DFT results

DFT-PBEsol run on MoSeTe, two-dimensional structure finished: lattice constant a = 3.380 Å, mean distance to the nearest neighbour = 2.586 Å, height between the outermost atoms = 3.474 Å
DFT-PBE run on CaSnF6 (R-3) (remark: doubtful) finished: lattice constant a = 5.896 Å
rVV10 run on GeSb2Se2Te2, two-dimensional structure finished: lattice constant a = 4.176 Å, mean distance to the nearest neighbour = 2.908 Å, height between the outermost atoms = 11.02 Å, shortest distance from Se to its first shell of neighbours = 2.702 Å, longest distance from Se to its first shell of neighbours = 2.863 Å
DFT-PBE run on FeGeSi (Ima2) finished: lattice constant a = 4.852 Å, lattice constant b = 5.747 Å, lattice constant c = 5.738 Å, density = 6.499 g/cm³, mean distance to the nearest neighbour = 2.455 Å, shortest distance from Ge to its first shell of neighbours = 2.490 Å
DFT-PBE run on KCu2VSe4 (Ama2), -1% biaxial strain in the (100) plane finished: lattice constant a = 7.801 Å, lattice constant b = 18.72 Å, lattice constant c = 5.566 Å, density = 4.356 g/cm³, mean distance to the nearest neighbour = 2.484 Å, shortest distance from Se to its first shell of neighbours = 2.301 Å; vs experimental value: KCu2VSe4 (Ama2): a = 7.58, b = 18.484, c = 5.565 Å (293 K, diffraction, on the paper's own axes)
DFT-PBEsol run on zircon-type ScPO4, -0.5% isotropic strain within the (001) plane finished: lattice constant a = 6.552 Å, lattice constant c = 5.805 Å, density = 3.729 g/cm³, mean distance to the nearest neighbour = 1.643 Å, shortest distance from P to its first shell of neighbours = 1.544 Å, longest distance from P to its first shell of neighbours = 1.544 Å; vs experimental value: unstrained ScPO4 (pretulite, I41/amd): density = 3.71 g/cm³ (calculated from X-ray cell); unstrained ScPO4 (zircon, I41/amd): a = 6.574, c = 5.791 Å
DFT-PBE run on HfWMo2N4 (P2/m), +1.5% isotropic strain within the (100) plane finished: lattice constant a = 4.942 Å, lattice constant b = 2.969 Å, lattice constant c = 5.863 Å, density = 11.78 g/cm³, mean distance to the nearest neighbour = 2.208 Å, shortest distance from N to its first shell of neighbours = 2.182 Å
DFT-PBEsol run on CoNi4Si10 (Immm), -2.4% isotropic strain within the (001) plane finished: lattice constant a = 3.709 Å, lattice constant b = 5.212 Å, lattice constant c = 19.39 Å, density = 5.092 g/cm³, mean distance to the nearest neighbour = 2.281 Å, shortest distance from Si to its first shell of neighbours = 2.275 Å